Calculated properties

- rhombohedral Cu3TeS3Cl (space group No. 160), (0001) plane strained biaxially by +1.6%: DFT-PBE a-axis lattice constant 7.557 angstrom, c 10.22 angstrom, density ρ 4.434 g cm⁻³, mean nearest-neighbor separation 2.343 angstrom, minimum distance from S to its nearest neighbors 2.298 angstrom, longest S bond length in the first coordination shell 2.466 angstrom [measured: unstrained Cu3TeS3Cl (R3m): a = 7.35, c = 10.387 Å (diffraction)]
- rhombohedral RuNi (space group No. 166): RPBE (remark: doubtful: it includes the strain energy of another functional's geometry) energy relative to the P3m1 phase 16.79 meV/atom
- RhCuAl4 (space group Cmmm), at 5 GPa: SevenNet-0 (machine-learned potential) cell volume per atom 15.8 Å³/atom
- rhombohedral ordered Sn0.125Si0.375Ge0.5 (space group No. 160): DFT-PBEsol N(E) within ~0.2 eV of EF 0.049 states/eV per atom
- BiSbS3, sheet, +0.8% biaxial strain in its plane: DFT (LDA) computed lowest direct band-gap energy E_dir 1.139 eV
- tetragonal TiTaNbC3 (space group No. 107), +1% strain along the [110] axis, no transverse cell relaxation: r2SCAN+rVV10 N(E) within ~0.2 eV of EF 0.319 states/eV per atom
- monoclinic Ga4PAsSb2 (space group No. 6), uniaxial [100] strain of +1.2%: DFT-PBE a-axis lattice constant 5.965 angstrom, cell length b 4.172 angstrom, c 8.372 angstrom, density ρ 5.007 g cm⁻³, mean nearest-neighbor separation 2.493 angstrom, minimum distance from P to its nearest neighbors 2.398 angstrom
- Ba3VO5 (space group I4/mcm): DFT (LDA) (remark: doubtful) N(E) within ~0.4 eV of EF 0.366 states/eV per atom, degree of spin polarisation around EF 70.24 %
- Ga3AlN4 (space group P3m1), +1.6% uniaxial strain along [0001], other dimensions held: DFT-PBEsol directionally averaged hole effective mass (harmonic mean) 0.504 mₑ, energy difference ΔE with respect to the unstrained lattice 3.254 meV/atom, uniaxial stress (+ tensile, − compressive) 6.000 GPa
- rhombohedral PbSi4C5 (space group No. 160): PBE+D3 computed Eg 0.00 eV
- monoclinic Co2PtNiSi4 (space group No. 6), (001) plane strained biaxially by -2%: GFN1-xTB (tight binding) (remark: doubtful: it relaxed to a cell whose proportions differ from the given one's by over 8%) cell volume per atom 13.5 Å³/atom
- CrFeB2 (space group I41md), +2% uniaxial strain along [110]: SevenNet-l3i5 (machine-learned potential) cell volume per atom 8.4 Å³/atom
- LiBi (space group P4/mmm), at 2 GPa: DFT-PBEsol (remark: doubtful) N(E) within ~0.2 eV of EF 0.308 states/eV per atom
- trigonal CsAlMo2O8 (space group No. 164): HSE06@PBE computed lowest direct band-gap energy E_dir 5.745 eV
- hexagonal CsYO2 (space group No. 194): hybrid DFT (HSE06) computed Eg 4.25 eV
- monoclinic Ta3S4 (space group No. 12), uniaxial [100] strain of -2%: PET-OMat-S (machine-learned potential) cell volume per atom 17.4 Å³/atom
- rhombohedral Cd2Mg3Se3Te2 (space group No. 160): PBE+D3 (remark: doubtful: it includes the strain energy of another functional's geometry) formation energy from the elements -0.86 eV/atom
- trigonal Sn2W2S7Se (space group No. 156): PET-MAD-S 1.6 (machine-learned potential) (remark: doubtful: it includes the strain energy of another functional's geometry) formation energy from the elements -0.43 eV/atom
- trigonal CoAl2 (space group No. 164), under 4 GPa: EAM (force field) frequency of the lowest Γ-point optical mode (negative values denote imaginary frequencies) 186.6 cm⁻¹
- tetragonal CoNi6Cu (space group No. 123), +1.6% strain along the [001] axis, no transverse cell relaxation: DFT-PBEsol mean nearest-neighbor separation 2.455 angstrom, minimum distance from Cu to its nearest neighbors 2.456 angstrom, longest Cu bond length in the first coordination shell 2.498 angstrom
- tetragonal YInN2 (space group No. 129): DFT-PBE (remark: without LO-TO splitting) highest phonon wavenumber at q = 0 (without LO–TO splitting) 579 cm⁻¹
- orthorhombic ZrSi2O6 (space group No. 21), under 4 GPa: DFT-PBE cell volume per atom 16.8 Å³/atom
- NbTe2, freestanding sheet: DFT (LDA) E_vac − EF 4.83 eV
- tetragonal Ca4PSbO (space group No. 107), under biaxial strain of +1.6% in the (001) plane, other dimensions fixed: DFT-PBE effective mass of electrons 0.28 mₑ